Computed values

Calculations on As₂O₅ in #43 with LDA yield an average electron effective mass of 0.65 m0.

Calculations on Ga₂TeSe in #187 (external pressure of 2 GPa) with PBE+D3(BJ) yield a volume strain εV of -5.594 %.

With LDA, we obtain for CoNiSn₂ in #25 (ε = +2.4% along [100], all other strain components zero) an electronic density of states near the Fermi level (within about 0.2 eV) of 0.672 states/eV per atom, a mean magnitude of the group velocity on the Fermi surface of 2.721 10⁵ m/s, a spin polarization ratio near the Fermi energy of -48.37 % and a largest local magnetic moment (spin contribution) of 0.378 Bohr magnetons.

Calculations on Ba₂PbZr₃O₉ in #123 (external pressure of 2.5 GPa) with PBEsol yield a cell length a of 4.148 Å, a lattice parameter c of 12.44 Å, a density ρ of 6.980 g/cm3, a mean nearest-neighbour distance of 2.241 Å, a shortest Zr–neighbor distance in the first coordination shell of 2.050 Å and a longest Zr–neighbour distance in the first coordination sphere of 2.086 Å.

Calculations on alpha-domeykite (Cu₃As) (uniaxially strained by -1.5% along [001]) with PET-OMAD-S (machine-learned potential) yield an energy relative to the unstrained structure of 0.936 meV atom⁻¹ and an applied uniaxial stress (σ > 0 for tension) of -1.473 GPa.

With PBE, we obtain for PbSi₂Ge₃ in #8 a formation enthalpy of 0.17 eV atom⁻¹.

Calculations on HfNiZn₅ in #123 with PBE yield an atomic volume of 15.9 Å³/atom.

Calculations on L10 NiFe in P4/mmm (-1.5% biaxial strain in the (001) plane) with EAM (force field) yield an energy relative to the unstrained structure of 2.145 meV atom⁻¹ and an avg. in-plane stress (+ = tension) of -2.134 GPa.

Calculations on CdI2-type MgI₂ in #164 (biaxial ε∥ = +1.6%, (0001) plane) with r²SCAN+rVV10 yield a theoretical minimum direct band gap of 4.182 eV.

With PBE+D3(BJ), we obtain for Li₂CuBr₃ in #164 a theoretical band-gap energy of 2.38 eV.

Calculations on Ag₄STe in #166 with PET-MAD-S 1.6 (machine-learned potential) yield a formation enthalpy of -0.05 eV atom⁻¹.

Calculations on cubic BaMoO₃ with PBEsol yield a formation enthalpy of -2.49 eV atom⁻¹. Experiment gives it a formation enthalpy of -1228 kJ/mol (cubic perovskite, powder, 298.15 K, oxygen bomb calorimetry).

Calculations on NaLiTa₂O₆ in #146 with SevenNet-l3i5 (machine-learned potential) yield a stiffness matrix element C44 of 58.15 GPa, a Poisson's ratio (Voigt–Reuss–Hill average) of 0.241, an isotropic aggregate VP of 5.249 km s⁻¹, a transverse elastic wave velocity in the polycrystal of 3.067 km s⁻¹ and a Debye characteristic temperature from elastic data of 446.0 K.

With PBE, we obtain for Al5GaP6 in P31m (on the lattice of Al5GaAs6) a stiffness matrix element C33 of 118.4 GPa, a stiffness matrix element C44 of 37.16 GPa, a Poisson's ratio (Voigt–Reuss–Hill average) of 0.149, an isotropic aggregate VP of 6.718 km s⁻¹, a transverse elastic wave velocity in the polycrystal of 4.314 km s⁻¹ and a Debye characteristic temperature from elastic data of 492.3 K.

Calculations on Hf₂CrN₃ in #12 (ordered C2/m structure) with PBEsol yield a theoretical band-gap energy of 0.00 eV.

Calculations on Co₃PdSi₄ in #146 with PET-OMat-S (machine-learned potential) yield a stiffness matrix element C44 of 77.16 GPa.

With optB88-vdW, we obtain for CrSBr in #59 (spins antiparallel between neighbouring (010) planes) a theoretical band-gap energy of 0.52 eV. Experimentally, CrSBr (Pmmn) has an optical gap of 1.34 eV (295 K, exciton resonance from polarised reflectance).

With PET-OMAD-S (machine-learned potential), we obtain for AlGa3P4 in P-43m (+3% biaxial strain in the (001) plane, other dimensions held) a lowest optical phonon frequency at Γ (imaginary shown as negative) of 97.79 1/cm.

With PBE, we obtain for BaPb₇Zn₄S₁₂ in #6 a formation enthalpy of -0.70 eV atom⁻¹.

With PBEsol, we obtain for Ga₂ScAlO₆ in #1 (biaxial ε∥ = +0.5%, (100) plane) an atomic volume of 10.8 Å³/atom.

With MACE-MPA-0 (machine-learned potential), we obtain for CaPb₅SnGeO₂ in #38 an atomic volume of 25.4 Å³/atom.

With rSCAN, we obtain for NbSiC₂ in #156 (remark: doubtful: it includes the strain energy of another functional's geometry) a formation enthalpy of -0.02 eV atom⁻¹.

With r2SCAN, we obtain for MnSbSe₂I in #12 (NSP calculation) an energy referenced to the solution from a ferromagnetic initial guess of 2720 meV per Mn atom.

Calculations on Sn3Ge4Si3 in Cm (+1% biaxial strain in the (11-20) plane) with PET-MAD-S 1.6 (machine-learned potential) yield an energy relative to the unstrained structure of 2.026 meV atom⁻¹ and an avg. in-plane stress (+ = tension) of 1.227 GPa.

With SevenNet-l3i5+D3(BJ) (machine-learned potential), we obtain for ScIn₃O₆ in #148 an atomic volume of 12.7 Å³/atom.

Calculations on HfTi₂VSi₄ in #47 with LAK (remark: doubtful: it includes the strain energy of another functional's geometry) yield a formation enthalpy of -0.32 eV atom⁻¹.

With PET-MAD-S 1.6 (machine-learned potential), we obtain for W₂Si₃C₅ in #119 an atomic volume of 11.3 Å³/atom.

Calculations on TiCr₂NbO₈ in #65 (external pressure of 4 GPa) with PBE yield an atomic volume of 10.4 Å³/atom.

With SevenNet-0+D3(BJ) (machine-learned potential), we obtain for hexagonal BaTiO₃ (uniaxially strained by -1% along [0001]) an energy relative to the unstrained structure of 0.991 meV atom⁻¹ and an applied uniaxial stress (σ > 0 for tension) of -2.390 GPa.

Calculations on CsBiRe₂O₈ in #164 (biaxial ε∥ = -3%, (0001) plane) with r2SCAN yield a theoretical band-gap energy of 0.00 eV.

With SCAN, we obtain for a sheet of W4Te3S5 (+0.75% biaxial strain in its plane) an electronic density of states near the Fermi level (within about 0.2 eV) of 0.182 states/eV per atom.

With PBEsol, we obtain for SrZnOTe in #63 a density ρ of 5.159 g/cm3, a mean nearest-neighbour distance of 2.156 Å, a cell length a of 4.057 Å, a b-axis length of 18.98 Å, a lattice parameter c of 4.958 Å and an average first-shell bond length around the Zn site of 1.823 Å.